DFT results

When intermetallic MnCo7 in P-6m2 is calculated with DFT (LDA) (remark: doubtful), the formation energy per atom is 0.01 eV per atom.

When intermetallic Ru2CoPt4Cu in P4/mmm is calculated with DFT-PBEsol (remark: without LO-TO splitting), the highest optical phonon frequency at Γ is 236 1/cm.

We ran SevenNet-l3i5 (machine-learned potential) on intermetallic SrYZn2Ga2 in P-3m1 and found that its isotropic shear modulus μ (Hill approximation) is 21.52 GPa, its Hill-averaged Young's modulus is 56.34 GPa, its elastic stiffness c11 is 101.2 GPa, its elastic stiffness c12 is 42.34 GPa, its elastic stiffness c13 is 35.52 GPa and its elastic stiffness c33 is 48.93 GPa.

We ran DFT-PBEsol on hafnium vanadium tungsten oxide (HfV2WO10) in P4 (external pressure of 2.5 GPa) and found that its E_onset (α = 10 μm⁻¹) is 3.126 eV, its power reflection coefficient at 589 nm is 20.62 %, its index of refraction at 589 nm is 2.655, its absorption index k at 589 nm is 0.138, its index of refraction at 193 nm is 1.751 and its absorption index k at 193 nm is 1.210.

When titanium palladium germanide (TiPdGe) in P-62m (uniaxial [0001] strain of +0.8%) is calculated with DFT (r2SCAN), the average transverse strain is -0.297 %.

When hafnium titanium carbide (Hf2Ti7C6) in P1 is calculated with hybrid DFT (HSE06) (remark: doubtful: it includes the strain energy of another functional's geometry), the formation energy per atom is -0.86 eV per atom.

We ran BLYP+SOC on AlB2-type CrB2 (+2% biaxial strain in (0001), no Poisson relaxation) and found that its average DOS within approximately ±0.2 eV of the Fermi level is 0.942 states/eV per atom, its highest spin moment of any atom is 1.265 μ_B and its maximum absolute m_orb over all atomic sites is 0.025 μ_B. In experiments on unstrained CrB2 (hexagonal C32 (AlB2-type), P6/mmm), the ordered moment is 0.5 μB (single crystal, for Cr, neutron scattering).

When C4H8N2S4 in C2/m is calculated with r2SCAN+D3(BJ), the average volume per atom is 13.7 Å³ per atom.

When intermetallic LuCo in Cmcm is calculated with PET-OMat-S (machine-learned potential), the formation energy per atom is -0.27 eV per atom.

We ran HSE06+D3 on CO2 in P42/mnm (external pressure of 2 GPa) and found that its cell length a is 4.091 Å, its c-axis lattice parameter is 4.608 Å, its ρ is 1.895 g/cc and its average nearest-neighbor distance is 1.161 Å. As measured, CO2 (dry ice, Pa-3) at ambient pressure has a density of 1.563 g/cm³.

We ran DFT-PBEsol on Sc2In3AlN6 in P3m1 (+2.4% biaxial strain in the (0001) plane) and found that its energy relative to the unstrained structure is 17.20 meV atom⁻¹ and its average in-plane stress (σxx + σyy)/2 (tensile > 0) is 9.980 GPa.

When Bi4Se3 in C2/m is calculated with DFT (r2SCAN), the formation energy per atom is -0.29 eV per atom.